DFT results

r2SCAN meta-GGA run on CaAl2SiO6 [P21/c] finished: electron effective mass = 0.46 m_0
r2SCAN+rVV10, from the Fermi surface run on Y3AlC3 [Pmma] finished: directionally averaged Drude plasma energy = 3.31 eV
HSE06 with spin-orbit coupling run on lautite (AsCuS) finished: Eg,dir − Eg (HSE06+SOC) = 0.36 eV, decrease in the HSE06 bandgap on including SOC = 0.01 eV
r2SCAN meta-GGA run on IrRe3 [P63/mmc] finished: magnetic moment per atom = 0.0 μ_B/atom
r2SCAN+rVV10 run on Br2Cl4K2Se [I4/m] finished: calculated band-gap energy = 2.3 eV
r2SCAN meta-GGA run on Al8C3N4 [R-3m] finished: modulus of rigidity = 115.6 GPa, tensile modulus = 287 GPa
r2SCAN meta-GGA run on PbSnF6 [P1], no spin finished: mass per unit volume = 6.41 g/cm3, cohesive energy Ec = 4.11 eV per atom
PBE, from the optical spectrum run on MgPt2Al2 [P-3m1], wavelength: 633, thickness: 10 finished: intraband plasma frequency = 6.23 eV
HSE06 hybrid DFT run on Ca3SnO [P63/mmc] finished: mean atomic volume = 23 Å³/atom [expt.: Ca3SnO (Pm-3m): volume 22.59 Å³/atom (diffraction)]
r2SCAN+rVV10 run on Br7CsSb2 [I4/mmm] finished: magnetic moment per atom = 0.0 μ_B/atom
r2SCAN meta-GGA run on Pt2RhTi [P4/mmm] finished: hyperbolic window width ΔE = 0.00 eV, chroma = 6, lightness L* = 84, a* (CIE 1976 L*a*b*) = 2, yellowness (b*) = -5, lowest principal plasma energy = 4.47 eV
HSE06 hybrid DFT run on orthorhombic germanium(II) selenide finished: calculated band-gap energy = 0.4 eV [expt.: band gap 1.08 eV (indirect)]
r2SCAN meta-GGA run on BCuGeO4 [I-4] finished: electron DOS mass = 0.43 m_0, lightest principal electron mass = 0.43 m_0, heaviest principal electron mass = 0.45 m_0, energy of the next band above the CBM at the same k-point, relative to the CBM = 3.99 eV, valence-band DOS effective mass = 18.80 m_0, mh* along the lightest direction = 10.53 m_0
r2SCAN meta-GGA run on LiMgRhZn [F-43m] finished: ρph(300 K) along the best-conducting direction (r2SCAN) = 6.85 μΩ·cm, resistivity anisotropy ρ_max/ρ_min (r2SCAN) = 1, phonon-limited resistivity at 77 K from the Ziman formula (r2SCAN) = 1.15 μΩ·cm, temperature coefficient of the phonon-limited resistivity at 300 K in r2SCAN = 0.37 % per K, Drude relaxation time at 300 K (r2SCAN) = 16.5 fs, Drude plasma frequency calculated with r2SCAN = 6.58 eV
r2SCAN meta-GGA run on BiNbO4 (bismuth orthoniobate) [I41/amd] finished: mass per unit volume = 6.46 g/cm3, energy relative to competing phases = 131 meV/atom, cohesive energy Ec = 5.52 eV per atom [expt.: BiNbO4 (phase not stated): density 7.297 g/cm³ (from XRD lattice parameters)]
time-dependent r2SCAN run on B2 FeRh [Pm-3m] finished: position of the main maximum of −Im(1/ε) in TD-DFT = 28.5 eV
r2SCAN meta-GGA run on CrAsO4 (chromic arsenate) [Cmmm] finished: E_form = -1.8 eV per atom [expt.: CrAsO4 (phase not stated): formation enthalpy -1062.1 kJ/mol (298.15 K)]
r2SCAN+rVV10 run on Br3GeNa [Cc] finished: m_pol* (large hole polaron) = 0.738 m_0, Fröhlich coupling constant for holes = 2.50, hole Fröhlich polaron binding energy E_pol = 59.9 meV, average energy of the polar LO modes = 23 meV, static relative permittivity εs entering the polaron model = 10.9
r2SCAN meta-GGA run on LiO9ReV2 [P3m1] finished: calculated Eg (direct) = 1.68 eV
r2SCAN meta-GGA run on Cu2HgSe4Zr [I-42m] finished: lightest principal electron mass = 0.38 m_0, heaviest principal electron mass = 11.63 m_0, electron DOS mass = 1.11 m_0, energy of the next band above the CBM at the same k-point, relative to the CBM = 1.14 eV, minimum energy separation to the next conduction band for states near the CBM = 0.61 eV, energy separation between the CBM and the opposite-spin conduction band edge = 0.00 eV
r2SCAN meta-GGA run on Ca2PCl [R-3m] finished: E_form = -1.9 eV per atom
r2SCAN meta-GGA run on KCuO [Cmcm] finished: magnetic moment per atom = 0.0 μ_B/atom
r2SCAN meta-GGA run on BiF5Rb2 [P4mm] finished: electron effective mass = 0.78 m_0
r2SCAN meta-GGA run on Sm2VO4(PO4) [Pc], temperature: 300 finished: lattice thermal conductivity along the most conductive direction at 300 K (BTE, r2SCAN) = 2.41 W m-1 K-1, κL (avg., isotopically pure, 300 K, r2SCAN-BTE) = 2.18 W m-1 K-1, four-phonon scattering rate of heat-carrying phonons normalized to their total rate at 300 K (Boltzmann equation, r2SCAN functional) = 8 %, thermal-conductivity-weighted median phonon mean free path at 300 K from r2SCAN BTE calculations = 20.7 nm, lattice thermal conductivity κa at 300 K from r2SCAN BTE calculations = 2.07 W m-1 K-1, phonon thermal conductivity along b at 300 K from r²SCAN Boltzmann transport calculations = 2.04 W m-1 K-1